Calculated properties

When Ag2VI3O11 [Pbca] (on the r2SCAN+rVV10 structure) is calculated with G₀W₀@r²SCAN, plus r²SCAN's shift by spin-orbit coupling, the calculated energy band gap is 2.4 eV.

When monazite-type VLaO4 (on the r2SCAN structure) is calculated with r²SCAN with its own U and V, the calculated energy band gap is 4.9 eV. As measured, VLaO4 (P21/c) has a band gap of 3.5 eV (monoclinic monazite, powder).

When Mn2Al3Si3O11(OH)3 [P21/m] is calculated with vdW-DF3-opt2, the bulk modulus B is 139 GPa.

We ran PET-MAD (a learned potential that was trained on r²SCAN), at its own relaxed structure and not DFT's on Pd2Si [P-62m] and found that its formation enthalpy is -0.7 eV/atom. In the lab, it shows a formation enthalpy of -240.2 kJ/mol, or -0.8297 eV/atom.

When AlN [F-43m] is calculated with vdW-DF3-opt2, the TO(Γ) frequency is 650 cm⁻¹. As measured, it has a zone-centre TO phonon of 655 cm⁻¹ (zincblende).

When WOCl4 [I4] is calculated with HSEsol (remark: the highest polar mode's), the TO(Γ) frequency is 865 cm⁻¹.

We ran B3LYP on wurtzite-derived Zn2PN3 and found that its a-axis length is 9.431 angstrom, its b-axis length is 5.504 angstrom and its cell length c is 4.976 angstrom. Experiment gives it a = 9.378, b = 5.477, c = 4.924 Å (powder X-ray diffraction, on the paper's own axes).

We ran LAK on rock-salt CsH [Fm-3m] and found that its bulk modulus B is 11 GPa. In the lab, it shows a bulk modulus of 8 GPa (powder, high-pressure X-ray diffraction).

We ran rVV10 on hcp Co and found that its bulk modulus B is 217 GPa. Measurements on Co (P63/mmc) find a bulk modulus of 191.4 GPa (hcp).

We ran optB86b-vdW on NbCsB2O6 [Pmn21] and found that its formation enthalpy is -2.7 eV/atom.

We ran BLYP on chalcopyrite AlAgTe2 and found that its a-axis length is 6.555 angstrom and its cell length c is 12.446 angstrom. As measured, it has a = 6.309, c = 11.85 Å (chalcopyrite, 298 K).

When Ho2Ba3P4S16 [Pbcn] is calculated with r²SCAN0 (remark: 4f levels left out), the calculated energy band gap is 4.4 eV.